First-principles data

- Cs3Bi [#225], at 2 GPa: DFT-LDA a-axis lattice constant 8.631 Å, crystal density 6.279 g/cc, average distance from each atom to its closest neighbor 3.737 Å, mean distance d_avg of the 8 nearest atoms from the Bi site 3.737 Å; vs lab value: Cs3Bi (phase not stated) at ambient pressure: density 5 g/cm³ (X-ray density)
- SnSiGe2O8 [#2]: WC calculated band gap 1.87 eV
- rock-salt TiN [#225], (001) plane strained biaxially by +1.2%: SevenNet-l3i5 (machine-learned potential) energy relative to the unstrained structure 4.569 meV atom⁻¹, ⟨σ∥⟩ (tension positive) 6.228 GPa
- thortveitite-type In2Si2O7: GGA-PBEsol conduction-band effective mass 0.34 m_0
- GaAl3O6 [#146]: MACE-MPA-0 (machine-learned potential) elastic stiffness coefficient c44 116.5 GPa, Poisson's ratio from the Hill-averaged bulk and shear moduli 0.261, longitudinal wave velocity of the polycrystalline aggregate 9.354 km/s, polycrystalline transverse sound velocity 5.320 km/s, ΘD (elastic) 845.5 K
- BaSrTi2O6 [#6], (100) plane strained biaxially by -1.6%: GGA-PBEsol atomic volume 12.2 Å³/atom
- RuNi2Pb [#225]: GGA-PBEsol wavenumber of the lowest-lying optical phonon at the Brillouin zone centre (negative if imaginary) 130.4 1/cm
- Zn3InAlO6 [#160]: r²SCAN calculated minimum direct energy gap 1.844 eV
- Ta2NbAl9 [#69], uniaxially strained by +1.6% along [001], zero transverse strain: PET-OMat-S (machine-learned potential) energy relative to the unstrained structure 3.328 meV atom⁻¹, σ_uniaxial (tensile > 0) 4.140 GPa
- baddeleyite-type NbNO [P21/c], +3% uniaxial strain along [001]: HSE06@PBE calculated minimum direct energy gap 3.053 eV; vs lab value: NbNO (P21/c): band gap 2.1 eV (film)
- Cu2GaAlO4 [#164]: r²SCAN (remark: without LO-TO splitting) ω_max(Γ) 795 1/cm
- Zn2NBr [#156]: PBE+D3(BJ) (remark: doubtful: the gap is so narrow that the bands may be crossed or inverted) calculated band gap 0.09 eV; vs lab value: Zn2NBr (Pna21): band gap 3.28 eV
- GeSi3 [#160]: r²SCAN wavenumber of the lowest-lying optical phonon at the Brillouin zone centre (negative if imaginary) 100.8 1/cm
- HoFe6Sn4Ge2 [#191]: GGA-PBE atomic volume 16.3 Å³/atom
- NbMoTe4 [#187], uniaxial [11-20] strain of -3%: rVV10 mean strain normal to the load axis 1.228 %
- trirutile Ta2VO6, moments aligned ferromagnetically: r²SCAN largest single-site spin moment (m_max) 1.944 μB
- Sr2PbTiO6 [#123]: LAK calculated minimum direct energy gap 1.815 eV
- half-Heusler ScNiSb: r²SCAN calculated minimum direct energy gap 1.390 eV
- ZnCdGa4O8 [#216]: MACE-MPA-0 (machine-learned potential) longitudinal wave velocity of the polycrystalline aggregate 6.245 km/s, polycrystalline transverse sound velocity 3.139 km/s, ΘD (elastic) 466.3 K
- ZnSiN2 [R3m], +1.5% biaxial strain in the (0001) plane: MACE-MPA-0 (machine-learned potential) (remark: without LO-TO splitting) ω_max(Γ) 952 1/cm
- CdHg5S6 [Pm]: revTPSS (remark: doubtful: it includes the strain energy of another functional's geometry) E_f -0.16 eV atom⁻¹
- PtIrGe [#216]: GGA-PBEsol atomic volume 15.9 Å³/atom
- InGaNAs [P3m1], +1.2% uniaxial strain along [1-100]: AM05 D(EF) 0.315 states/eV per atom, energy relative to the unstrained structure 0.230 meV atom⁻¹, σ_uniaxial (tensile > 0) 0.423 GPa
- GeTe, 2D slab: SevenNet-0 (machine-learned potential) average in-plane Young's modulus of the sheet 24.79 N/m
- EuIn2As2 [#194], uniaxial [1-100] strain of +2%: GGA-PBEsol mean strain normal to the load axis -0.580 %
- BaZnOS [#63], (100) plane strained biaxially by +2.4%: GGA-PBEsol a-axis lattice constant 3.866 Å, unit-cell edge length b 13.09 Å, cell parameter along the c axis 6.208 Å, crystal density 5.303 g/cc, average distance from each atom to its closest neighbor 2.290 Å, shortest S–X distance (X in the first shell) 2.306 Å; vs lab value: BaZnOS (Cmcm): a = 3.962, b = 12.854, c = 6.117 Å (240 K, diffraction, on the paper's own axes)
- CuPt-ordered InGaP2, (0001) plane strained biaxially by -1%: HSE06@PBE calculated band gap 1.31 eV; vs lab value: unstrained Ga0.5In0.5P (CuPt-ordered, R3m): band gap 1.85 eV (298 K, ordered alloy, smallest gap observed)
- YLuO3 [P-3m1], +1% biaxial strain in the (0001) plane, other dimensions held: GGA-PBEsol (remark: doubtful) energy relative to the unstrained structure 3.038 meV atom⁻¹
- Ga5AlAs6 [#8], (001) plane strained biaxially by +1%: vdW-DF-cx conduction-band effective mass 0.04 m_0
- Li4LaNbN4 [#10]: WC calculated band gap 0.94 eV
- KLaSn2O6 [P4/mmm]: GGA-PBEsol (remark: without LO-TO splitting) ω_max(Γ) 732 1/cm
- Pd3Cu3Sn2 [#25]: GGA-PBE calculated band gap 0.00 eV